Simulation summary

When cubic YSn3 is calculated with r2SCAN, the formation energy per atom is -0.40 eV atom⁻¹. In the lab, it shows a formation enthalpy of -209.2 kJ/mol (calorimetry). We ran r2SCAN+rVV10 on Li8BiSb2 (space group Immm) and found that its formation energy per atom is -0.65 eV atom⁻¹. When Sr2ZnGe2O7 melilite is calculated with HSE06, the formation energy per atom is -2.27 eV atom⁻¹. When Ga4SbAs3 (space group P-43m) is calculated with r2SCAN+rVV10, the formation energy per atom is -0.35 eV atom⁻¹.